Simulation summary

Task: estimate the DFT-PBEsol result for Ag2CsPS4 in I-42m, #121 (remark: without LO-TO splitting).
Answer: top zone-centre optical mode 509 cm⁻¹

Task: estimate the PET-OMat-S (machine-learned potential) result for Ta2CoNiSi2 in R-3m (remark: without LO-TO splitting).
Answer: top zone-centre optical mode 336 cm⁻¹

In experiments on unstrained CS2 (Cmce), the highest zone-centre phonon is 1530 cm⁻¹ (ATR infrared).
Q: What does HSE06+D3 give for carbon disulfide in P42/mnm, #136 (under biaxial strain of +0.75% in the (001) plane) (remark: without LO-TO splitting)?
A: The top zone-centre optical mode is 1553 cm⁻¹.

Q: What does GFN1-xTB (tight binding) give for HfSi5N8 in I-4 (remark: without LO-TO splitting)?
A: The top zone-centre optical mode is 855 cm⁻¹.

Q: What does DFT-PBEsol give for the Ta-Ir compound TaIr3 in I4/mmm, #139 (remark: without LO-TO splitting)?
A: The top zone-centre optical mode is 190 cm⁻¹.

Q: What does DFT-PBEsol give for ordered Sn0.25Si0.75O2 in C2, #5 (under biaxial strain of +1.5% in the (001) plane) (remark: without LO-TO splitting)?
A: The top zone-centre optical mode is 1171 cm⁻¹.

Q: What does PET-OMat-S (machine-learned potential) give for Mg4NiSTe4 in I-4, #82 (remark: without LO-TO splitting)?
A: The top zone-centre optical mode is 308 cm⁻¹.

Q: What does SevenNet-0 (machine-learned potential) give for the Mg-Sc-Fe compound MgSc2Fe in P4/mmm, #123 ((001)-plane biaxial strain: +2%, cell clamped out of plane) (remark: without LO-TO splitting)?
A: The top zone-centre optical mode is 197 cm⁻¹.

Q: What does EAM (force field) give for the Fe-Co-Pt-Ni compound Fe2Co3PtNi2 in Pmm2, #25 (remark: without LO-TO splitting)?
A: The top zone-centre optical mode is 300 cm⁻¹.

Q: What does EAM (force field) give for the Fe-Co compound Fe2Co5 in Immm, #71 (remark: without LO-TO splitting)?
A: The top zone-centre optical mode is 299 cm⁻¹.

Task: estimate the MACE-MPA-0 (machine-learned potential) result for Sc4AlSiNO8 in P21/c (remark: without LO-TO splitting).
Answer: top zone-centre optical mode 1007 cm⁻¹

Q: What does DFT-r2SCAN give for KInAs in C2/m (remark: without LO-TO splitting)?
A: The top zone-centre optical mode is 193 cm⁻¹.

Q: What does MACE-MPA-0 (machine-learned potential) give for BrHOSr in P63mc, #186 (remark: without LO-TO splitting)?
A: The top zone-centre optical mode is 3600 cm⁻¹.

Task: estimate the PET-MAD-S 1.6 (machine-learned potential) result for NbV2Ge (niobium vanadium germanide) in Ama2, #40 (remark: without LO-TO splitting).
Answer: top zone-centre optical mode 295 cm⁻¹

Q: What does SevenNet-0 (machine-learned potential) give for the Pd-Sn compound Pd3Sn4 in C2/m, #12 (remark: without LO-TO splitting)?
A: The top zone-centre optical mode is 165 cm⁻¹.

Q: What does PET-MAD-S 1.6 (machine-learned potential) give for TaNbSi2 in R-3m (remark: without LO-TO splitting)?
A: The top zone-centre optical mode is 394 cm⁻¹.

Q: What does DFT-HSE06 give for the Ba-Hg compound Ba5Hg in C2/m, #12 (remark: without LO-TO splitting)?
A: The top zone-centre optical mode is 83 cm⁻¹.

Task: estimate the PET-OMat-S (machine-learned potential) result for a sheet of SnSiS2Se2 (remark: without LO-TO splitting).
Answer: top zone-centre optical mode 435 cm⁻¹

Q: What does MACE-MPA-0 (machine-learned potential) give for ordered GaP0.8As0.2 in R-3m, #166 (remark: without LO-TO splitting)?
A: The top zone-centre optical mode is 216 cm⁻¹.

As measured, S (orthorhombic (rhombic), Fddd) at ambient pressure has a highest zone-centre phonon of 477 cm⁻¹ (100 K, Raman-active Ag internal mode, Raman scattering).
Q: What does r2SCAN+D3(BJ) give for sulfur in I4/mmm, #139 (1 GPa) (remark: without LO-TO splitting)?
A: The top zone-centre optical mode is 753 cm⁻¹.

Task: estimate the DFT (LDA) result for HgSSeZn in R3m, #160 ((0001)-plane biaxial strain: +3%, cell clamped out of plane) (remark: without LO-TO splitting).
Answer: top zone-centre optical mode 260 cm⁻¹

Q: What does MACE-MPA-0 (machine-learned potential) give for the Sr-Au-Al compound Sr2AuAl in R3m, #160 (remark: without LO-TO splitting)?
A: The top zone-centre optical mode is 233 cm⁻¹.

Task: estimate the rVV10 result for C2H8IN in C2/m, #12 (3 GPa) (remark: without LO-TO splitting).
Answer: top zone-centre optical mode 3084 cm⁻¹

Q: What does PET-OMat-S (machine-learned potential) give for Hf3Co3Cu4 in P3m1 (remark: without LO-TO splitting)?
A: The top zone-centre optical mode is 255 cm⁻¹.

Q: What does PET-OMat-S (machine-learned potential) give for AlCoNi2C (aluminum cobalt nickel carbide) in P4/mmm, #123 (remark: without LO-TO splitting)?
A: The top zone-centre optical mode is 643 cm⁻¹.

Task: estimate the DFT-HSE06 result for the Mn-Co compound MnCo7 in Im-3m, #229 (remark: without LO-TO splitting).
Answer: top zone-centre optical mode 314 cm⁻¹

Q: What does SevenNet-0 (machine-learned potential) give for the Co-Cu-Al compound CoCu4Al2 in R-3m, #166 (remark: without LO-TO splitting)?
A: The top zone-centre optical mode is 407 cm⁻¹.

Q: What does optPBE-vdW give for the Y-Ag-Cu-Cd compound YAgCuCd in F-43m, #216 (remark: without LO-TO splitting)?
A: The top zone-centre optical mode is 164 cm⁻¹.

Q: What does MACE-MPA-0 (machine-learned potential) give for In3ScO6 (indium scandium oxide) in R-3, #148 (remark: without LO-TO splitting)?
A: The top zone-centre optical mode is 613 cm⁻¹.

Q: What does PET-MAD-S 1.6 (machine-learned potential) give for ordered Ta0.5Nb0.5N in P3m1, #156 (remark: without LO-TO splitting)?
A: The top zone-centre optical mode is 685 cm⁻¹.

Q: What does PET-OMat-S (machine-learned potential) give for ZnV2Se4 in C2/m (remark: without LO-TO splitting)?
A: The top zone-centre optical mode is 324 cm⁻¹.

When C14H10 (P21) at ambient pressure is measured, the highest zone-centre phonon is 3088 cm⁻¹ (295 K, Raman scattering).
Task: estimate the r2SCAN+D3(BJ) result for phenanthrene (C14H10) (1 GPa) (remark: without LO-TO splitting).
Answer: top zone-centre optical mode 3226 cm⁻¹